Computed values

At the rSCAN level, an isolated sheet of epsilon-InSe (1 monolayer) shows a calculated smallest valence-to-conduction band gap at the same k-point of 2.068 eV. As measured, InSe (P-6m2) has an optical gap of 2.84 eV (film, 1 layer, 300 K, photoluminescence). According to PBE0@PBE, the (11-20) surface of CdHgBe2S4 (P3m1) (9.3 Å film) has a calculated smallest valence-to-conduction band gap at the same k-point of 3.274 eV. At the DFT-PBEsol level, the (100) surface of HfTiO4 (P-421m) (7.1 Å film) shows a calculated smallest valence-to-conduction band gap at the same k-point of 2.409 eV. According to DFT-HSE06, the trigonal ordered Mg0.5Zn0.5O(11-20) surface (P3m1) (9.8-Å-thick slab) has a calculated smallest valence-to-conduction band gap at the same k-point of 3.760 eV. In the lab, Mg0.5Zn0.5O (alloy, P63mc) shows a band gap of 4.5 eV (film). According to DFT-PBEsol, the double perovskite LiSr2ReO6(100) surface (I4/m) (5.5-Å-thick slab) has a calculated smallest valence-to-conduction band gap at the same k-point of 1.232 eV. At the DFT-r2SCAN level, tetragonal YScN2 (yttrium scandium nitride) (P4/mmm) shows a calculated smallest valence-to-conduction band gap at the same k-point of 0.398 eV. According to HSE06@PBE, monoclinic MoSeS (C2/m) has a calculated smallest valence-to-conduction band gap at the same k-point of 1.931 eV. According to HSE06@PBE, the (110) surface of rock-salt AgCl (Fm-3m) (3.9 Å film) has a calculated smallest valence-to-conduction band gap at the same k-point of 3.214 eV. Experiment gives bulk AgCl (Fm-3m) a smallest direct gap of 5.15 eV (single crystal, direct transition at zone centre). At the DFT-r2SCAN level, the orthorhombic ordered Si0.5Ge0.5(100) surface (Ama2) (9.8 Å thick hydrogen-passivated film) shows a calculated smallest valence-to-conduction band gap at the same k-point of 1.218 eV. According to DFT-PBEsol, a (100) slab of orthorhombic Na2PdAs2 (sodium palladium arsenide) (Cmcm) (6.0-Å-thick slab) has a calculated smallest valence-to-conduction band gap at the same k-point of 0.354 eV. According to DFT-HSE06, the orthorhombic Si3GeSn2(100) surface (Imm2) (4.1 Å thick hydrogen-passivated film) has a calculated smallest valence-to-conduction band gap at the same k-point of 2.181 eV. According to DFT-HSE06, an isolated sheet of monoclinic BiSb3Se2Te4 (Cm) (thickness of 2 layers) has a calculated smallest valence-to-conduction band gap at the same k-point of 0.710 eV. At the DFT-HSE06 level, a (11-20) slab of rhombohedral MgPbO3 (magnesium lead oxide) (R3c) (10.8-Å-thick slab) shows a calculated smallest valence-to-conduction band gap at the same k-point of 2.066 eV. At the DFT (LDA) level, orthorhombic GeSe shows a calculated smallest valence-to-conduction band gap at the same k-point of 0.784 eV. Experiment gives it a smallest direct gap of 1.15 eV (single crystal, room-temperature absorption). According to DFT-PBEsol, the tetragonal ordered In0.4Al0.6As(100) surface (I-4m2) (6.2-Å-thick slab) (remark: doubtful: the gap is so narrow that the bands may be crossed or inverted) has a calculated smallest valence-to-conduction band gap at the same k-point of 0.540 eV. At the DFT-PBE level, a (11-20) slab of rhombohedral Al2O3 (aluminum oxide) (R3m) (6.0-Å-thick slab) shows a calculated smallest valence-to-conduction band gap at the same k-point of 4.127 eV. Experiment gives bulk Al2O3 (hR10, R-3c) a band gap of 8.7 eV (ceramic, >99% purity). According to HSE06@PBE, a (010) slab of orthorhombic Ta2O5 (tantalum oxide) (Pmmn) (6.5-Å-thick slab) has a calculated smallest valence-to-conduction band gap at the same k-point of 4.811 eV. In experiments on bulk Ta2O5 (Amm2), the band gap is 4.0 eV (powder, diffuse reflectance). According to HSE06@PBE, a sheet of Au2WS4 (P-42m) (2 layers) has a calculated smallest valence-to-conduction band gap at the same k-point of 1.847 eV. According to r2SCAN+rVV10, the monoclinic FeAsS(010) surface (P21/c) (5.6-Å-thick slab) (remark: doubtful) has a calculated smallest valence-to-conduction band gap at the same k-point of 0.656 eV. Measurements on bulk FeAsS (P21/c) find a band gap of 0.78 eV. According to DFT-PBEsol, a (0001) slab of hexagonal HfC (hafnium carbide) (P63/mmc) (4.6-Å-thick slab) has a calculated smallest valence-to-conduction band gap at the same k-point of 0.983 eV. According to HSEsol, rhombohedral PbSnS2 (lead tin sulfide) (R-3m) has a calculated smallest valence-to-conduction band gap at the same k-point of 0.291 eV. At the DFT-HSE06 level, the trigonal ordered Sc0.5In0.5N(11-20) surface (P3m1) (7.1-Å-thick slab) shows a calculated smallest valence-to-conduction band gap at the same k-point of 2.520 eV. At the optB88-vdW level, the orthorhombic GeSc2Se2Te2(100) surface (Imm2) (5.6-Å-thick slab) shows a calculated smallest valence-to-conduction band gap at the same k-point of 1.137 eV. At the PBE+D3(BJ) level, an isolated sheet of monoclinic Mo3SeS5 (Cm) (1 monolayer) shows a calculated smallest valence-to-conduction band gap at the same k-point of 1.726 eV. According to HSEsol, an isolated sheet of CdI2-type NiO2 (thickness of 4 layers) has a calculated smallest valence-to-conduction band gap at the same k-point of 2.592 eV. According to PBEsol+D3, the trigonal In2AlPAs2(11-20) surface (P3m1) (4.2-Å-thick slab) has a calculated smallest valence-to-conduction band gap at the same k-point of 1.922 eV. According to r2SCAN+D3(BJ)-ATM, the rhombohedral BP(11-20) surface (R-3m) (8.1-Å-thick slab) has a calculated smallest valence-to-conduction band gap at the same k-point of 0.635 eV. Experimentally, BP (F-43m) has a smallest direct gap of 4.25 eV (film, photo- and electroreflectance). At the DFT-HSE06 level, the trigonal Cd2AsCl(11-20) surface (P3m1) (8.9-Å-thick slab) shows a calculated smallest valence-to-conduction band gap at the same k-point of 1.439 eV. According to DFT-PBE, an isolated sheet of monoclinic AgP2SbSe6 (C2) (thickness of 2 layers) has a calculated smallest valence-to-conduction band gap at the same k-point of 1.419 eV. At the DFT-PBE level, rhombohedral ordered Mg0.25Zn0.75O (R-3m) shows a calculated smallest valence-to-conduction band gap at the same k-point of 1.471 eV. Measurements on Mg0.25Zn0.75O (alloy, P63mc) find a band gap of 3.83 eV (film, optical absorption). At the DFT (LDA) level, ScHgGaO4 (R3m) shows a calculated smallest valence-to-conduction band gap at the same k-point of 0.955 eV. According to DFT-HSE06, the rhombohedral B2AsSb(11-20) surface (R3m) (3.5-Å-thick slab) has a calculated smallest valence-to-conduction band gap at the same k-point of 2.189 eV.